DFT results

At the r2SCAN level, Ag₂SnSe₂S (Cmc2₁, No. 36) shows a volume of 26.6 Å3/atom.
At the HSE06 level, La₂Te₂S (Cmc2₁, No. 36) shows a volume of 33.3 Å3/atom.
According to rev-vdW-DF2, PtThSe₂ (P3m1, No. 156) has a volume of 25.5 Å3/atom.
At the r2SCAN level, Sr-gehlenite (Sr₂Al₂SiO₇) (Cmm2, No. 35) shows a volume of 13.5 Å3/atom.
According to r2SCAN, Ca2SCl2 (P-3m1) has a volume of 26.4 Å3/atom.
At the r2SCAN+rVV10 level, ScSbTe₃ (Pnma, No. 62) shows a volume of 32.5 Å3/atom.
At the r2SCAN level, YHf₂N (Cmmm, No. 65) shows a volume of 19.3 Å3/atom.
According to r2SCAN, BiZnO₂Cl (P2₁/m, No. 11) has a volume of 18.6 Å3/atom.
According to r2SCAN, BaSiF₆ (R3̄m, No. 166) has a volume of 13.1 Å3/atom. Measurements on it find a volume of 13.08 Å³/atom (diffraction).
At the r2SCAN level, LiPrS₂ (R3̄m, No. 166) shows a volume of 22.6 Å3/atom.
At the r2SCAN+rVV10 level, CF4 (C2/c) shows a volume of 11.8 Å3/atom. Experimentally, it has a volume of 13.32 Å³/atom (diffraction).
According to r2SCAN, Ni₃V₂O₈ (Cmce, No. 64) has a volume of 10.5 Å3/atom. When it is measured, the volume is 10.74 Å³/atom (diffraction).